{"formula": "In3Ga3N4Sb2", "sg": "Cm", "xc": "PBEsol", "unit-cell parameter a [Å]": 12.76, "unit cell dimension b [Å]": 3.469, "lattice parameter c [Å]": 10.24, "volumetric mass density [g/cm3]": 6.653, "average nearest-neighbor distance [Å]": 2.132, "cell angle beta (conventional cell) [°]": 110.0}
{"formula": "Mg3Zn3S5Se", "sg": "P3m1", "case": "-1.5% uniaxial strain along [11-20]", "xc": "r²SCAN", "unit-cell parameter a [Å]": 3.940, "lattice parameter c [Å]": 19.36, "volumetric mass density [g/cm3]": 3.280, "average nearest-neighbor distance [Å]": 2.383, "shortest S–neighbor distance in the first coordination shell [Å]": 2.330, "longest S bond length in the first coordination shell [Å]": 2.451}
{"formula": "TiTaAlC", "sg": "P-6m2", "case": "at a pressure of 8 GPa", "xc": "PBEsol", "unit-cell parameter a [Å]": 3.005, "lattice parameter c [Å]": 13.54, "volumetric mass density [g/cm3]": 8.400, "average nearest-neighbor distance [Å]": 2.270, "average distance from the Ta site to its 3 nearest neighbors [Å]": 2.152}
{"formula": "RbAlO2", "sg": "Fd-3m", "case": "(111)-plane biaxial strain: +1.6%", "xc": "PBEsol", "unit-cell parameter a [Å]": 8.142, "volumetric mass density [g/cm3]": 3.556, "average nearest-neighbor distance [Å]": 2.151, "shortest Al–neighbor distance in the first coordination shell [Å]": 1.747, "longest Al bond length in the first coordination shell [Å]": 1.768, "perpendicular strain ε⊥ along the (111) normal [%]": -0.733, "experiment": "unstrained RbAlO2 (Fd-3m): a = 7.91 Å (diffraction)"}
{"formula": "phenacite-type Ge3N4", "case": "(0001)-plane biaxial strain: -1%", "xc": "PBE", "unit-cell parameter a [Å]": 8.075, "lattice parameter c [Å]": 3.139, "volumetric mass density [g/cm3]": 5.132, "average nearest-neighbor distance [Å]": 1.851, "shortest Ge–neighbor distance in the first coordination shell [Å]": 1.846, "longest Ge bond length in the first coordination shell [Å]": 1.860, "experiment": "unstrained Ge3N4 (P63/m): a = 8.032 Å (powder diffraction); unstrained Ge3N4 (hexagonal): density = 5.25 g/cm³ (powder, 298 K)"}
{"formula": "Gd5Ru3Ga2", "sg": "I213", "xc": "PBE+U", "unit-cell parameter a [Å]": 9.707}
{"formula": "CsKCl2", "sg": "R-3m", "case": "at a pressure of 2 GPa", "xc": "PBEsol", "unit-cell parameter a [Å]": 4.460, "lattice parameter c [Å]": 22.44, "volumetric mass density [g/cm3]": 3.131, "average nearest-neighbor distance [Å]": 3.123, "shortest Cs–neighbor distance in the first coordination shell [Å]": 3.314, "longest Cs bond length in the first coordination shell [Å]": 3.314}
{"formula": "ZrOHCl", "sg": "Pmm2", "case": "+1.6% biaxial strain in the (001) plane", "xc": "PBE", "unit-cell parameter a [Å]": 3.139, "unit cell dimension b [Å]": 3.379, "lattice parameter c [Å]": 5.536, "volumetric mass density [g/cm3]": 4.063, "average nearest-neighbor distance [Å]": 1.711, "perpendicular strain ε⊥ along the (001) normal [%]": -0.732}